HSE06 predicts that Y3Ni2Au [P4/mmm] (on the lattice of Y3Ni2Cu) (remark: without LO-TO splitting) has a highest phonon wavenumber at q = 0 (without LO–TO splitting) of 193 cm-1.

PBEsol predicts that PdSnSb₂ [#65] (remark: without LO-TO splitting) has a highest phonon wavenumber at q = 0 (without LO–TO splitting) of 188 cm-1.

SevenNet-l3i5 (machine-learned potential) predicts that MgRuO₄F [#12] (remark: without LO-TO splitting) has a highest phonon wavenumber at q = 0 (without LO–TO splitting) of 892 cm-1.

PET-OMat-S (machine-learned potential) gives HfZrCu [#123] (remark: without LO-TO splitting) a highest phonon wavenumber at q = 0 (without LO–TO splitting) of 194 cm-1.

PBEsol predicts that hexagonal-diamond Ge [#194] (under uniaxial strain of +1% in the [1-100] direction) (remark: without LO-TO splitting) has a highest phonon wavenumber at q = 0 (without LO–TO splitting) of 286 cm-1. In experiments on unstrained Ge (4-layer polytype, P63/mmc), the highest zone-centre phonon is 299 cm⁻¹ (powder, Raman).

PBEsol gives Mg₂ZnN₂ [#139] (under uniaxial strain of +2% in the [100] direction) (remark: without LO-TO splitting) a highest phonon wavenumber at q = 0 (without LO–TO splitting) of 726 cm-1.

r2SCAN predicts that MoAs₂ [#194] (remark: without LO-TO splitting) has a highest phonon wavenumber at q = 0 (without LO–TO splitting) of 365 cm-1.

PBEsol predicts that V₃Fe [#223] (remark: without LO-TO splitting) has a highest phonon wavenumber at q = 0 (without LO–TO splitting) of 368 cm-1.

PET-MAD-S 1.6 (machine-learned potential) gives Sn₅Pb₄Si₃ [#156] (remark: without LO-TO splitting) a highest phonon wavenumber at q = 0 (without LO–TO splitting) of 312 cm-1.

PBEsol gives Hf2Co [P-3m1] (remark: without LO-TO splitting) a highest phonon wavenumber at q = 0 (without LO–TO splitting) of 168 cm-1.

HSE06 predicts that SrPt₂Au₃ [#191] (remark: without LO-TO splitting) has a highest phonon wavenumber at q = 0 (without LO–TO splitting) of 190 cm-1.

PET-MAD-S 1.6 (machine-learned potential) predicts that BaLaCu₂Sb₂ [#164] (remark: without LO-TO splitting) has a highest phonon wavenumber at q = 0 (without LO–TO splitting) of 182 cm-1.

r2SCAN gives tetragonal PbTiO₃ (under +1.5% shear between [110] and [001]) (remark: without LO-TO splitting) a highest phonon wavenumber at q = 0 (without LO–TO splitting) of 741 cm-1. When unstrained PbTiO3 (tetragonal perovskite, P4mm) is measured, the highest zone-centre phonon is 626.8 cm⁻¹ (ceramic, 300 K, unpolarised Raman).

r2SCAN+D3(BJ) gives Sc₄O₄I₃Br [#8] (remark: without LO-TO splitting) a highest phonon wavenumber at q = 0 (without LO–TO splitting) of 579 cm-1.

PET-MAD-S 1.6 (machine-learned potential) gives Nb₂GaC MAX phase ((11-20) biaxial strain, ε∥ = +2.4%, ε⊥ = 0) (remark: without LO-TO splitting) a highest phonon wavenumber at q = 0 (without LO–TO splitting) of 591 cm-1.

MACE-MPA-0 (machine-learned potential) gives InGa₂BP₄ [#160] (lattice parameters set to InGa₂BAs₄ values) (remark: without LO-TO splitting) a highest phonon wavenumber at q = 0 (without LO–TO splitting) of 540 cm-1.

LDA predicts that SrTl [#221] (remark: without LO-TO splitting) has a highest phonon wavenumber at q = 0 (without LO–TO splitting) of 98 cm-1.

r2SCAN gives Ga₃Al₂Sb₅ [#160] (remark: without LO-TO splitting) a highest phonon wavenumber at q = 0 (without LO–TO splitting) of 329 cm-1.

PBEsol predicts that Sr₃In₄ [#71] (remark: doubtful: it relaxed to a cell whose proportions differ from the given one's by over 8%; without LO-TO splitting) has a highest phonon wavenumber at q = 0 (without LO–TO splitting) of 155 cm-1.

rVV10 predicts that 2H-GaS (under uniaxial strain of +3% in the [11-20] direction) (remark: without LO-TO splitting) has a highest phonon wavenumber at q = 0 (without LO–TO splitting) of 336 cm-1. When unstrained GaS (β, P63/mmc) is measured, the highest zone-centre phonon is 357.6 cm⁻¹ (298 K, A1g mode, Raman).

PET-OMat-S (machine-learned potential) predicts that NiAl₇ [#225] (remark: without LO-TO splitting) has a highest phonon wavenumber at q = 0 (without LO–TO splitting) of 383 cm-1.

PBEsol predicts that ZrSi3CGe3 [Pmm2] (remark: without LO-TO splitting) has a highest phonon wavenumber at q = 0 (without LO–TO splitting) of 722 cm-1.

PBEsol predicts that PdIn [#221] (remark: without LO-TO splitting) has a highest phonon wavenumber at q = 0 (without LO–TO splitting) of 145 cm-1.

r2SCAN gives InGa₃AlSb₅ [#160] (remark: without LO-TO splitting) a highest phonon wavenumber at q = 0 (without LO–TO splitting) of 322 cm-1.